Calculated properties

When orthorhombic Ca$_{4}$TeSF$_{4}$ (space group #65) ([010] axis strained uniaxially by +1.2%) is calculated with r2SCAN, the calculated E$_{gap}$ is 2.9 eV.
When RuPtP (space group F-43m) is calculated with LAK, the density of states within about 0.2 eV of the Fermi energy is 0.321 states/eV per atom and the mean carrier speed at the Fermi energy is 9.066 10⁵ m/s.
We ran PBEsol on Ti4CuAl (space group P4/mmm) (+0.75% biaxial strain in the (110) plane) and found that its atomic volume is 16 Å^3/atom.
We ran LDA on Ni2GaSnAl (space group Cm) and found that its density of states within about 0.4 eV of the Fermi energy is 0.262 states/eV per atom.
We ran PBEsol+DMFT on tetragonal Ni$_{4}$Cd$_{3}$Al (space group #139) and found that its largest screened d-shell local moment in the paramagnetic phase is 0.080 μB, its largest instantaneous d-shell magnetic moment is 0.912 μB and its m*/m$_{band}$ is 1.340.
When PbVO3 (space group P21/m) (spins ferromagnetic) is calculated with TM, the largest local magnetic moment (spin contribution) is 0.978 μB.
When tetragonal MnCdZn$_{2}$ (space group #139) is calculated with HSE12s, the net magnetization is 0.0 μB per atom.
When orthorhombic LiAgNaTaTe$_{4}$ (space group #16) is calculated with r2SCAN, the atomic volume is 40 Å^3/atom.
We ran MACE-MPA-0 (machine-learned potential) on TiRhCoCu (space group Pmmm) and found that its bulk modulus is 199 GPa.
When trigonal ZrTiSnS$_{6}$ (space group #156) is calculated with HSE06, the calculated minimum direct band gap is 1.456 eV.
We ran r2SCAN on cubic PdPt$_{3}$Al$_{8}$ (space group #221) and found that its atomic volume is 17 Å^3/atom.
We ran HSE06 on wurtzite zinc telluride (space group #186) (+3% biaxial strain parallel to (11$\bar{2}$0)) and found that its conduction-band effective mass is 0.11 mₑ. When unstrained ZnTe (F-43m) is measured, the electron mass is 0.13 m_e.
We ran HSE06 on monoclinic ordered Mg$_{0.5}$Cd$_{0.25}$Zn$_{0.25}$Te (space group #8) (-1.5% strain along the [001] axis, no transverse cell relaxation) and found that its mean nearest-neighbour distance is 2.723 Å, its shortest Te–neighbor distance in the first coordination shell is 2.667 Å and its longest Te–neighbour distance in the first coordination sphere is 2.829 Å.
When trigonal ordered Mg$_{0.5}$Cd$_{0.5}$S (space group #156) (-1% biaxial strain parallel to (10$\bar{1}$0)) is calculated with GLLB-SC, the directional harmonic mean hole mass ⟨1/m$_{h}$*⟩⁻¹ is 0.691 mₑ.
We ran DD-RSH-CAM on triclinic C$_{13}$H$_{16}$Ru (space group #2) (under an applied pressure of 2 GPa) and found that its calculated minimum direct band gap is 5.488 eV.
When rhombohedral perovskite lanthanum aluminum oxide (shear strain of +1.5% between the [0001] and [11$\bar{2}$0] directions) is calculated with vdW-DF2, the calculated minimum direct band gap is 3.972 eV. Measurements on unstrained LaAlO3 (perovskite, R-3c) find a band gap of 5.6 eV.
When monoclinic ordered Sn$_{2}$Ge$_{0.5}$Si$_{0.5}$C (space group #6) ([100] axis strained uniaxially by +4.5%) is calculated with PBEsol, the density of states within about 0.2 eV of the Fermi energy is 0.288 states/eV per atom, the strain-induced change in total energy is 15.64 meV per atom and the uniaxial normal stress (compression negative) is 4.843 GPa.
We ran PET-OMat-S (machine-learned potential) on La3Au3Bi4 (space group I-43d) and found that its atomic volume is 28 Å^3/atom.
We ran LDA on orthorhombic CdSr$_{2}$MoO$_{5}$ (space group #71) and found that its calculated E$_{gap}$ is 0.3 eV.
When orthorhombic Ti$_{6}$Co$_{5}$Ir (space group #71) (+2% strain along the [010] axis, no transverse cell relaxation) is calculated with r2SCAN, the density of states within about 0.4 eV of the Fermi energy is 0.643 states/eV per atom, the spin polarisation of the electronic states near the Fermi level is 64.62 %, the largest local magnetic moment (spin contribution) is 1.500 μB, the strain-induced change in total energy is 4.615 meV per atom and the uniaxial normal stress (compression negative) is 5.327 GPa.
We ran r2SCAN on orthorhombic aluminium telluride (space group #44) and found that its θ$_{D}$ from elastic constants is 200.6 K.
When B6As5Sb (space group Pm) (-1% biaxial strain in the (100) plane) is calculated with GLLB-SC, the directional harmonic mean hole mass ⟨1/m$_{h}$*⟩⁻¹ is 0.243 mₑ.
When cubic HfPo (space group #225) is calculated with OFR2, the density of states within about 0.2 eV of the Fermi energy is 1.054 states/eV per atom and the ΔE relative to the NiAs-type structure is 443.5 meV per atom.
When Ni5PdIn9 (space group P31m) is calculated with HSE12s, the atomic volume is 18 Å^3/atom.